| Compound | Symmetry | Case | Method | Remark | Result | measured |
|---|---|---|---|---|---|---|
| YSc₂GaN₄ | R3m | - | GGA-PBE | - | ρ_calc 5.340 g cm⁻³; mean distance to the closest neighbouring atom 2.257 Å; lattice parameter a 3.245 Å; lattice parameter c 31.15 Å; average of the 6 shortest interatomic distances from the Ga site 2.217 Å | - |
| TaNbMoP3 | P3m1 | +2% biaxial strain in the (0001) plane | GGA-PBEsol | - | volume per atom 15.4 A^3/atom | - |
| Ga₆As₃PSb₂ | P1 | -1.5% biaxial strain in the (001) plane | GGA-PBEsol | - | first-shell As bond distance (max.) 2.482 Å; relative change in the (001) interplanar spacing 0.728 % | - |
| Zr₂Nb₂MoC₅ | R3̄m | +3% biaxial strain in the (11-20) plane, other dimensions held | MACE-MPA-0 (machine-learned potential) | - | strain energy 43.15 meV atom⁻¹; ⟨σ_∥⟩ (tension positive) 18.07 GPa | - |
| HfZrMo4 | F-43m | at 15 GPa | MACE-MPA-0 (machine-learned potential) | - | lowest q = 0 optical phonon frequency ν_opt (minus sign if imaginary) 124.4 cm⁻¹ | - |
| Al₃As₂Sb | Imm2 | - | PET-OMat-S (machine-learned potential) | without LO-TO splitting | highest optical phonon frequency at Γ 343 cm⁻¹ | - |
| wurtzite CdTe | P6₃mc | +1% biaxial strain in the (0001) plane, other dimensions held | GGA-PBEsol | - | lowest q = 0 optical phonon frequency ν_opt (minus sign if imaginary) 25.89 cm⁻¹ | - |
| Cu2ZnSnS4 | I-4 | - | GGA-PBEsol | - | lattice parameter a 5.382 Å; lattice parameter c 10.77 Å; ρ_calc 4.678 g cm⁻³; mean distance to the closest neighbouring atom 2.306 Å; smallest first-neighbour distance of copper 2.280 Å; first-shell Cu bond distance (max.) 2.282 Å | a = 5.434, c = 10.838 Å (single crystal, off-stoichiometric, Cu/(Zn+Sn)=0.99, Zn/Sn=0.90), density 4.61 g/cm³ (tetragonal) |
| Si₂GeO₆ | C2 | - | GGA-PBE | - | volume per atom 13.7 A^3/atom | - |
| Mg2Hg4S3Te3 | P3m1 | - | PET-OMat-S (machine-learned potential) | - | volume per atom 30.5 A^3/atom | - |
| CuPt-ordered Ga₂PAs | - | - | r²SCAN+D3(BJ) | - | volume per atom 21.4 A^3/atom | - |
| MgZnSe₂ | P3m1 | - | DFT-LDA | - | E_f -0.93 eV per atom | - |
| MgSiO3 | C2/m | - | GGA-PBEsol | - | electron effective mass m* 0.41 m0 | - |
| TbNi4Pb6 | I-42m | - | GGA-PBE | - | E_f -0.01 eV per atom | - |
| HgPSe₃ | C2/m | - | PBE+D3(BJ) | - | volume per atom 25.1 A^3/atom | HgPSe3 (C2/c): volume 25.06 Å³/atom (diffraction) |
| Mo₂S₃Te | P3m1 | -4.5% biaxial strain in the (0001) plane | GLLB-SC | - | directionally averaged hole effective mass (harmonic mean) 0.793 m0 | - |
| Li₄TeO₅ | P1̄ | - | PBE0 | - | calculated bandgap energy 5.31 eV | - |
| LuScSi₂O₇ | C2 | - | GGA-PBE | - | E_f -3.14 eV per atom | - |
| NiCuAl | P3m1 | +2.4% biaxial strain in the (10-10) plane | EAM (force field) | - | volume per atom 13.4 A^3/atom | - |
| GaAlSb2 | R3m | -0.75% uniaxial strain along [0001] | SevenNet-l3i5 (machine-learned potential) | without LO-TO splitting | highest optical phonon frequency at Γ 266 cm⁻¹ | - |
| CdZn₃S₄ | P3m1 | - | PET-MAD-S 1.6 (machine-learned potential) | - | E_f -0.95 eV per atom | - |
| Ba₂HfRuO₆ | P4/mmm | +1.6% biaxial strain in the (001) plane, other dimensions held | GGA-PBEsol | not the ground state; doubtful | strain energy 8.598 meV atom⁻¹; ⟨σ_∥⟩ (tension positive) 5.931 GPa | - |
| Ge₃C | C2/m | +1% biaxial strain in the (010) plane | r²SCAN | - | volume per atom 17.1 A^3/atom | - |
| Cr2PBr2I | Pmm2 | spins alternating (010) planes | DFT-LDA | doubtful: it includes the strain energy of another functional's geometry | E − E(FM start) 58.82 meV per Cr atom | - |
| Er2V9Co3 | Cmcm | - | GGA-PBE | - | volume per atom 14.9 A^3/atom | - |
| BiSbTe3 | - | sheet, +1.6% biaxial strain in its plane | DFT-LDA | - | mean distance to the closest neighbouring atom 3.015 Å; height difference Δz between the highest and lowest atoms 7.293 Å; smallest first-neighbour distance of tellurium 2.951 Å; first-shell Te bond distance (max.) 3.194 Å | - |
| HgZn₃Se₂Te₂ | Pmm2 | +0.5% uniaxial strain along [100] | GGA-PBEsol | - | lattice parameter a 4.232 Å; b-axis lattice constant 4.231 Å; lattice parameter c 11.93 Å; ρ_calc 6.294 g cm⁻³; mean distance to the closest neighbouring atom 2.540 Å; smallest first-neighbour distance of zinc 2.482 Å | - |
| In₂Al₂BAs₅ | Cm | -3% biaxial strain in the (001) plane, other dimensions held | PET-OMat-S+D3(BJ) (machine-learned potential) | - | strain energy 21.48 meV atom⁻¹; ⟨σ_∥⟩ (tension positive) -5.392 GPa | - |
| NbWMoS₆ | Cm | +3% biaxial strain in the (010) plane | GFN1-xTB (tight binding) | - | volume per atom 17.6 A^3/atom | - |
| MnSbO₃ | R3m | - | GGA-PBEsol | - | magnetic moment per atom 0.80 μB/atom | - |
| K₂BiAsSnS₆ | P3 | +3% biaxial strain in the (0001) plane | r²SCAN | - | volume per atom 28.4 A^3/atom | - |
| NbCu | P4/mmm | - | GGA-PBEsol | - | lowest q = 0 optical phonon frequency ν_opt (minus sign if imaginary) 180.0 cm⁻¹ | - |